{"formula": "zinc germanium nitride (ZnGeN2)", "sg": "No. 166", "case": "-2.4% isotropic strain within the (0001) plane", "xc": "DFT-PBEsol", "energy relative to the unstrained cell [meV/atom]": 19.48, "mean in-plane stress, positive in tension [GPa]": -14.08}
{"formula": "NbMoAlC", "sg": "No. 187", "xc": "DFT-r2SCAN", "remark": "without LO-TO splitting", "highest zone-center phonon [cm⁻¹]": 634}
{"formula": "PtCuAl3", "sg": "No. 156", "xc": "SevenNet-0 (machine-learned potential)", "elastic constant C44 [GPa]": 21.23, "Poisson's ratio (Hill average)": 0.398, "longitudinal speed of sound in a polycrystal [km/s]": 4.747, "transverse speed of sound in a polycrystal [km/s]": 1.952, "elastic Debye temperature [K]": 262.6}
{"formula": "RbNa3Br4", "sg": "No. 221", "xc": "DFT (LDA)", "volume [Å³ per atom]": 28.6}
{"formula": "α-GeTe", "sg": "R3m", "case": "-0.8% biaxial strain in the (0001) plane", "xc": "DFT-r2SCAN", "volume [Å³ per atom]": 27.7, "experiment": "unstrained GeTe (Fm-3m): volume 26.81 Å³/atom (diffraction)"}
{"formula": "half-Heusler ZrCoAs", "xc": "DFT-r2SCAN", "electron effective mass [electron masses]": 2.25}
{"formula": "platinum (Pt)", "sg": "No. 225", "case": "-3% isotropic strain within the (001) plane", "xc": "DFT-PBEsol", "phonon-limited resistivity at 300 K [μΩ cm]": 8.0, "experiment": "unstrained Pt (Fm-3m): resistivity 10.6 μΩ cm (bulk)"}
{"formula": "tetragonal PbTiO3", "sg": "P4mm", "xc": "DFT-PBEsol", "remark": "doubtful", "lattice constant c [Å]": 4.190, "experiment": "a = 3.902, c = 4.143 Å (tetragonal perovskite)"}
{"formula": "zinc-blende gallium(III) phosphide", "xc": "HSE06@PBE", "theoretical smallest direct gap [eV]": 2.768, "experiment": "smallest direct gap 2.78 eV (zincblende, 300 K, at zone centre)"}
{"formula": "RuWMo2", "sg": "Fm-3m", "xc": "PET-OMAD-S (machine-learned potential)", "formation energy [eV per atom]": 0.17}
{"formula": "B3 beryllium telluride", "case": "at p = 2 GPa", "xc": "GW (G0W0@PBE)", "theoretical smallest direct gap [eV]": 4.687, "experiment": "BeTe (F-43m) at ambient pressure: smallest direct gap 4.1 eV (298 K)"}
{"formula": "ScAl2N3", "sg": "P-3m1", "xc": "PBEsol on HSE06 bands + SOC", "electron mobility at 300 K (mean over directions) [cm²/(V s)]": 314.9, "electron mobility at 300 K (in the basal plane) [cm²/(V s)]": 326.4, "electron mobility at 300 K (along c) [cm²/(V s)]": 292.0, "hole mobility at 300 K (mean over directions) [cm²/(V s)]": 255.0, "hole mobility at 300 K (in the basal plane) [cm²/(V s)]": 124.8, "hole mobility at 300 K (along c) [cm²/(V s)]": 515.3}
{"formula": "SiGe", "sg": "P-3m1", "xc": "rSCAN", "volume [Å³ per atom]": 21.4}
{"formula": "ScGaPAs", "sg": "No. 160", "case": "fixed InGaPAs cell", "xc": "DFT (LDA)", "shear modulus (Hill average) [GPa]": 8.33, "Young's modulus (Hill average) [GPa]": 24.08, "elastic constant C11 [GPa]": 99.82, "elastic constant C12 [GPa]": 54.90, "elastic constant C13 [GPa]": 58.36}
{"formula": "rock-salt magnesium sulphide", "sg": "No. 225", "xc": "DFT-PBEsol", "electron effective mass [electron masses]": 0.34}
{"formula": "B2AsSb", "sg": "P-4m2", "xc": "DFT-PBEsol", "lowest optical phonon at the zone centre (negative if imaginary) [cm⁻¹]": 153.3}